Computed values

CaCdMg2Se4 in Cm by SevenNet-0 (machine-learned potential) (remark: without LO-TO splitting) → highest phonon wavenumber at q = 0 (without LO–TO splitting) 258 1/cm
KLaZr2O6 in P4/mmm, on the lattice of KLaTi2O6 by MACE-MPA-0 (machine-learned potential) (remark: without LO-TO splitting) → highest phonon wavenumber at q = 0 (without LO–TO splitting) 1026 1/cm
wurtzite gallium antimonide, -1% biaxial strain in the (10-10) plane by PET-OMAD-S (machine-learned potential) (remark: without LO-TO splitting) → highest phonon wavenumber at q = 0 (without LO–TO splitting) 218 1/cm; vs expt.: GaSb (F-43m): highest zone-centre phonon 226 cm⁻¹ (by Raman scattering, on a bulk sample)
BaSrRu2O6 in Imm2 by SevenNet-l3i5 (machine-learned potential) (remark: without LO-TO splitting) → highest phonon wavenumber at q = 0 (without LO–TO splitting) 542 1/cm
TiZrSrBaO6 in Pmm2 by PBEsol (remark: without LO-TO splitting) → highest phonon wavenumber at q = 0 (without LO–TO splitting) 779 1/cm
TiGe in F-43m by PBE (remark: without LO-TO splitting) → highest phonon wavenumber at q = 0 (without LO–TO splitting) 243 1/cm
B2 cobalt aluminide by AM05 (remark: without LO-TO splitting) → highest phonon wavenumber at q = 0 (without LO–TO splitting) 350 1/cm
4H-zinc sulfide by PET-MAD-S 1.6 (machine-learned potential) (remark: without LO-TO splitting) → highest phonon wavenumber at q = 0 (without LO–TO splitting) 334 1/cm; vs expt.: ZnS (F-43m): highest zone-centre phonon 276.9 cm⁻¹ (inelastic neutron scattering at room temperature)
Ga8CuSc2 in P4/mmm by PET-OMat-S (machine-learned potential) (remark: without LO-TO splitting) → highest phonon wavenumber at q = 0 (without LO–TO splitting) 233 1/cm
YHF2 in P4/mmm by SevenNet-0 (machine-learned potential) (remark: without LO-TO splitting) → highest phonon wavenumber at q = 0 (without LO–TO splitting) 1830 1/cm
NiPtW2 in Pmmm, +1.5% biaxial strain in the (001) plane, other dimensions held by PET-OMat-S (machine-learned potential) (remark: without LO-TO splitting) → highest phonon wavenumber at q = 0 (without LO–TO splitting) 209 1/cm
wurtzite aluminum phosphide, at 1.5 GPa by PBEsol (remark: without LO-TO splitting) → highest phonon wavenumber at q = 0 (without LO–TO splitting) 442 1/cm
AgCuAl2 in Pmmm, on the lattice of AgCuIn2 by PBEsol (remark: without LO-TO splitting) → highest phonon wavenumber at q = 0 (without LO–TO splitting) 207 1/cm
AlSc2N3 in C2/m by PET-MAD-S 1.6 (machine-learned potential) (remark: without LO-TO splitting) → highest phonon wavenumber at q = 0 (without LO–TO splitting) 748 1/cm
PdMnTe2Se2 in P2/m by PET-OMat-S (machine-learned potential) (remark: without LO-TO splitting) → highest phonon wavenumber at q = 0 (without LO–TO splitting) 240 1/cm
Gd3AlGe in Pm-3m by PET-OMat-S (machine-learned potential) (remark: without LO-TO splitting) → highest phonon wavenumber at q = 0 (without LO–TO splitting) 320 1/cm
PdK2C2 in P-3m1, -1.2% uniaxial strain along [0001] by vdW-DF-cx (remark: without LO-TO splitting) → highest phonon wavenumber at q = 0 (without LO–TO splitting) 1848 1/cm; vs expt.: unstrained PdK2C2 (P-3m1): highest zone-centre phonon 1850 cm⁻¹ (powder, Raman)
tetragonal PbTiO3 in P4mm by PET-OMAD-S (machine-learned potential) (remark: without LO-TO splitting) → highest phonon wavenumber at q = 0 (without LO–TO splitting) 647 1/cm; vs expt.: highest zone-centre phonon 626.8 cm⁻¹ (tetragonal perovskite, ceramic, 300 K, unpolarised Raman)
Cd2SrP2 in P-3m1 by SevenNet-l3i5 (machine-learned potential) (remark: without LO-TO splitting) → highest phonon wavenumber at q = 0 (without LO–TO splitting) 234 1/cm
1T-platinum ditelluride by vdW-DF (remark: doubtful: it relaxed to a cell whose proportions differ from the given one's by over 8%; without LO-TO splitting) → highest phonon wavenumber at q = 0 (without LO–TO splitting) 149 1/cm
InGaAs2 in P3m1 by r2SCAN (remark: without LO-TO splitting) → highest phonon wavenumber at q = 0 (without LO–TO splitting) 260 1/cm
SnZrPb2O6 in I4mm by SevenNet-l3i5 (machine-learned potential) (remark: without LO-TO splitting) → highest phonon wavenumber at q = 0 (without LO–TO splitting) 745 1/cm
PdPtCs4F12 in R-3m by PET-MAD-S 1.6 (machine-learned potential) (remark: without LO-TO splitting) → highest phonon wavenumber at q = 0 (without LO–TO splitting) 609 1/cm
Ni3CoGe2Si2 in Pm by PET-OMat-S (machine-learned potential) (remark: without LO-TO splitting) → highest phonon wavenumber at q = 0 (without LO–TO splitting) 392 1/cm